First-principles data

tetragonal BiOCl in P4/nmm, temperature: 300
functional: Boltzmann equation in r2SCAN+rVV10
r2SCAN BTE lattice thermal conductivity at 300 K, averaged over x, y and z: 3.99 W m-1 K-1
300 K lattice thermal conductivity (LTC) in the lowest-κ direction from r2SCAN Boltzmann transport calculations: 1.40 W m-1 K-1
lattice thermal conductivity anisotropy κ_max/κ_min at 300 K (dispersion-corrected r2SCAN): 3.8
mean fractional phonon linewidth ⟨Γ/ω⟩ at T = 300 K from vdW-corrected r²SCAN: 3.0 %
ratio of coherence conductivity κ_c to total lattice thermal conductivity κ_L at 300 K (BTE with the r2SCAN functional): 4.00 %
experimental value: thermal conductivity 1.2 W/(m K) (polycrystal, in the basal plane, 295 K)

NaCuSb2 in Pna21, temperature: 900, bands: hse06, carriers: electrons, doping: 19
functional: phonons at Γ and the response to a field (r2SCAN)
DC dielectric constant specified in the AMSET settings: 19.5
effective POP energy: 12 meV

Ba4BiZr2SbO12 in R3
functional: r2SCAN with independent particles and HSE06's gap, at long wavelengths
long-wavelength birefringence in the independent-particle approximation: 0.015
n(0) (IPA): 2.09

NaSiC2 in F-43m
functional: DFT (r2SCAN)
ΔH_f: 0.48 eV atom⁻¹

ScTi2Os3 in P4/mmm
functional: DFT (PBEsol)
shear modulus of elasticity: 116 GPa
Young's modulus E: 299 GPa

KFeS2 in C2/c, (111) surface
functional: DFT (r2SCAN)
γ_surf: 0.39 J/m^2

Ti2Be2C3 in R-3m
functional: DFT (r2SCAN)
lowest principal value of ρ_e-ph at 300 K from the r2SCAN functional: 10.57 μΩ-cm
resistivity anisotropy ρ_max/ρ_min (r2SCAN): 3.08
phonon contribution to the resistivity at 77 K (Ziman formula, r2SCAN meta-GGA): 0.45 μΩ-cm
phonon-limited TCR at 300 K: 0.567 % per K
Drude relaxation time at 300 K (r2SCAN): 30.1 fs
Drude plasma frequency calculated with r2SCAN: 3.45 eV

Sr2BiI in R-3m, temperature: 300
functional: derived from AMSET without the carriers' screening of phonons (r2SCAN's bands fitted to HSE06's, with spin-orbit coupling), and from the phonons' Boltzmann equation (r2SCAN+rVV10)
maximum n-type thermoelectric figure of merit at 900 K (κ_L scaled from 300 K): 1.71